Simulation summary

According to PBEsol, ordered Hg0.25Zn0.75Te (space group P3m1) has a hole effective mass m_h* harmonically averaged over directions of 0.134 m₀, an isotropic shear modulus μ (Hill approximation) of 20.14 GPa, an E_Hill of 52.93 GPa, a C11 of 74.72 GPa and a C12 of 35.72 GPa. Measurements on WSe2 (single layer, P63/mmc) find a hole mass of 0.54 m_e (monolayer, film, ARPES). At the PBE+D3(BJ) level, 2H-tungsten(IV) selenide shows a hole effective mass m_h* harmonically averaged over directions of 0.825 m₀. At the r2SCAN level, AgLiTa2O6 (space group Cmmm) (in the unit cell of NaLiTa2O6) shows a hole effective mass m_h* harmonically averaged over directions of 0.935 m₀. According to PBE+D3(BJ), BiSb3SeTe5 (space group R3m) ([001] axis strained uniaxially by +1.5%) (remark: doubtful: the gap is so narrow that the bands may be inverted) has a hole effective mass m_h* harmonically averaged over directions of 0.099 m₀. At the PBE level, InGaN2 (space group Pmn21) (-1% biaxial strain in the (001) plane) shows a hole effective mass m_h* harmonically averaged over directions of 0.143 m₀, an E(ε) − E(0) of 2.787 meV per atom and a mean in-plane stress σ_∥ (positive = tensile) of -3.159 GPa. At the r2SCAN level, geikielite (MgTiO3) (space group R-3) (at 2.5 GPa) (remark: doubtful) shows a hole effective mass m_h* harmonically averaged over directions of 2.281 m₀. At the PBE level, Hf2SnO6 (space group P-3m1) shows a hole effective mass m_h* harmonically averaged over directions of 0.941 m₀. According to LDA, Cs4WSeO6 (space group P3) (remark: doubtful) has a hole effective mass m_h* harmonically averaged over directions of 1.272 m₀.